DFT results

At the PBEsol level, Sr3Ir7Cu2 (space group R-3m) (at 2.5 GPa) shows a volume of 17.2 Å^3/atom.

At the PBEsol level, LiBi (space group P6_3/mmc) shows a volume of 22.4 Å^3/atom.

According to PET-OMat-S (machine-learned potential), NbMo2Ni (space group R-3m) has a volume of 15.5 Å^3/atom.

At the MACE-MPA-0 (machine-learned potential) level, ZrNiGe (space group P4/nmm) (remark: without LO-TO splitting) shows a highest-frequency Γ mode without LO–TO splitting of 245 1/cm.

At the LDA level, SrV2O5 (space group Pmmn) shows a total magnetic moment per atom of 0.00 μB/atom.

At the r2SCAN level, BeGa2Te4 (space group I-4) (+2% biaxial strain in the (001) plane, other dimensions held) (remark: doubtful) shows an electron effective mass of 0.45 m_0.

At the LDA level, NbSeS (space group P-3m1) (P-3m1 order with 38% unlike pairs) shows a N(E) within ~0.4 eV of EF of 0.557 states/eV per atom.

According to HSE06+D3(BJ), C6H5NTe3 (space group P2_1/m) (at 1 GPa) has a theoretical band gap Eg of 0.00 eV.

According to HSE06, LuGe (space group Cmcm) has a B0 of 87 GPa.

At the rSCAN level, IrCoAl2 (space group P4/mmm) (at the lattice parameters of IrCoGa2) shows a theoretical band gap Eg of 0.00 eV.

According to rev-vdW-DF2, indium monosulfide (space group P-3m1) has a theoretical band gap Eg of 0.46 eV. Experimentally, InS (orthorhombic, Pnnm) has a band gap of 2.11 eV (single crystal, 10 K, optical absorption).

According to HSE06, Bi3In3ZrTe8 (space group R-3m) has a theoretical band gap Eg of 0.25 eV.

According to PBEsol, KNbN2 (space group Fd-3m) has a volume of 21.2 Å^3/atom.

According to r2SCAN, V8CrW (space group C2/m) has a W-site bond length averaged over the 8 nearest neighbours of 2.599 Å.

At the LDA level, Ba2CdBr6 (space group P-31m) shows a formation energy per atom of -2.18 eV/atom.

At the MACE-MPA-0 (machine-learned potential) level, LiAlO2 (space group Cm) shows a volume of 12.0 Å^3/atom. In the lab, LiAlO2 (P41212) shows a volume of 10.52 Å³/atom (diffraction).

According to HSE06, RuCoNi2Si8 (space group R-3m) (-3% [1-100] uniaxial strain, lateral dimensions fixed) has a theoretical band gap Eg of 0.00 eV.

At the LDA level, PdSnBiSb (space group Pm) (at the lattice parameters of NiSnBiSb) shows a N(E) within ~0.2 eV of EF of 0.464 states/eV per atom.

At the r2SCAN level, CsPtF6 (space group R-3m) (-3% [1-100] uniaxial strain, lateral dimensions fixed) shows a theoretical band gap Eg of 0.00 eV.

At the PBEsol level, RbMgNaTe2 (space group I-4m2) shows a B0 of 17 GPa.

According to HSE06, Mg2Be2ZnTe5 (space group R3m) (at 0.5 GPa) has a theoretical band gap Eg of 0.00 eV.

At the HSE06 level, CsRbOsO4 (space group I-4) (I-4 ordered phase, 78% dissimilar pairs) shows an E − E(I-4 order, 100% unlike pairs) of -0.781 meV/atom.

According to rVV10, C28H20N2O4 (space group C2/c) (at 3 GPa) has a volume of 8.3 Å^3/atom. In the lab, C28H20N2O4 (C2/c) at ambient pressure shows a volume of 9.51 Å³/atom (123 K, diffraction).

According to PET-OMat-S (machine-learned potential), CuCo2CrO4 (space group C2/m) has a Voigt–Reuss–Hill shear modulus of 47.01 GPa, a modulus of elasticity (Hill average) of 128.2 GPa, an isotropic Poisson ratio (VRH) of 0.363, a polycrystalline longitudinal sound velocity of 6.116 km/s, a transverse acoustic velocity vT in polycrystalline form of 2.833 km/s and a Debye temperature from elastic constants of 433.3 K.